[r2SCAN+D3] SrHCl in P4/nmm: total magnetic moment per atom = 0.00 μB per atom
[r²SCAN] Hg2SeBr2 in I-4m2: CBM effective mass = 0.15 m₀
[r²SCAN] hafnium diantimonide in No. 129: total magnetic moment per atom = 0.00 μB per atom
[r²SCAN] ScZr5Sn2 in No. 139: calculated density = 6.89 g cm⁻³, energy above the lowest-energy combination of other phases = 45 meV atom⁻¹, cohesive energy per atom = 5.28 eV per atom, electronic density of states at the Fermi level N(E_F) = 0.83 per eV per atom
[scattering in proportion to the density of states in r2SCAN with spin-orbit coupling] palladium(II) bromide in No. 58, temperature: 600: thermopower of the undoped material at 600 K with DOS-proportional scattering = 352 μV K⁻¹
[rev-vdW-DF2] Lu2NCl2 in No. 164: formation energy from the elements = -2.12 eV per atom
[GW (G0W0@r2SCAN)] Bi2OS2 in No. 129, start: r²SCAN: theoretical bandgap = 1.35 eV; vs observed: band gap = 0.99 eV (tetragonal layered, CeOBiS2 type, powder, diffuse reflectance)
[r2SCAN+rVV10] CsC2O2 in No. 12: formation energy from the elements = -1.14 eV per atom
[r²SCAN] SrLa3GeSe3 in No. 221: total magnetic moment per atom = 0.00 μB per atom
[r²SCAN] Pb2NbMoS4 in P-6m2: planar-surface α_s = 51 %, plasmonic quality factor −ε_1/ε_2 at 633 nm = 0.00, optical reflectivity at a wavelength of 633 nm = 38 %, visible light transmittance of a film 10 nm thick = 30 %
[r2SCAN, of the electrons alone, at long wavelengths] Na2TiO3 in No. 15: index of refraction = 1.749, linear birefringence = 0.259
[r²SCAN] SrBi2Po4 in No. 166: volume = 38.9 Å3/atom
[r²SCAN] RbLiS in No. 129: calculated density = 2.92 g cm⁻³, energy above the lowest-energy combination of other phases = -28 meV atom⁻¹
[r²SCAN] LiYCu2O4 in No. 123: formation energy from the elements = -1.88 eV per atom
[r²SCAN] Na3LaOBr4 in No. 129, temperature: 300: r2SCAN Boltzmann-transport lattice thermal conductivity κ_l along the best-conducting direction at 300 K = 2.56 W/(m·K), κ_L (avg., isotopically pure, 300 K, r2SCAN-BTE) = 1.95 W/(m·K), relative weight of four-phonon processes in the scattering of heat-conducting phonons at 300 K (r2SCAN Boltzmann transport) = 16 %, Λ at κ_cum/κ_L = 0.5 (r2SCAN phonon BTE, 300 K) = 9.4 nm
[r2SCAN+rVV10] KAlH2F2 in No. 127: volume = 12.3 Å3/atom
[HSE06] K2Sn2O3 in Pmmn: theoretical bandgap = 1.85 eV
[a learned potential, which relaxed it where DFT didn't] La3Lu4Pd2Ag3 in P4/mmm: MLIP equilibrium volume V_0 = 24.17 Å3/atom, MLFF formation energy at the MLFF-optimized geometry = -0.444 eV per atom, E_hull (ML potential only, no DFT relaxation) = 17 meV atom⁻¹
[PBEsol] 2H-NbS2 in P63/mmc: current spin polarisation (positive for majority spin) = 0.0 %
[rev-vdW-DF2] PtTe2Br6 in P-1: volume = 32.9 Å3/atom
[r2SCAN+rVV10] lithium sodalite (Li4Al3Si3O12Cl): volume = 12.8 Å3/atom
[r²SCAN] MgB2S4 in No. 82: calculated density = 2.51 g cm⁻³, energy above the lowest-energy combination of other phases = 42 meV atom⁻¹, cohesive energy per atom = 4.49 eV per atom
[r2SCAN+rVV10] Hg4TaCl6 in No. 12: width of the transparency window above the lowest plasmon = 0.26 eV, width of the energy window where the principal components of Re ε differ in sign = 2.33 eV, C* (CIE L*C*h) = 21, L* value = 73, a* (redness/greenness) = -6, b* = 20
[HSE06] Al2SeS4 in No. 87: theoretical bandgap = 2.87 eV
[r²SCAN] Ca3SbN in No. 166: volume = 23.6 Å3/atom; vs observed: Ca3SbN (Pm-3m): volume = 22.87 Å³/atom (diffraction)
[r²SCAN] BeMn2Si2O7 in P-421m: volume = 10.5 Å3/atom
[r²SCAN] lithium tetraiodoaluminate in No. 7: electronic part of the relative permittivity (ε_el) = 3.45
[r2SCAN+rVV10] CsNiP in No. 63: volume = 29.6 Å3/atom
[r²SCAN] rosiaite (lead metaantimonate): total magnetic moment per atom = 0.00 μB per atom
[PBEsol with the coupling to phonons] SrPtSi3 in No. 107: γ = 5.28 mJ/(mol K²)
[r2SCAN+rVV10] BaB2Se4 in No. 66: formation energy from the elements = -0.85 eV per atom
[PBEsol] rutile-type iridium oxide: total magnetic moment per atom = 0.00 μB per atom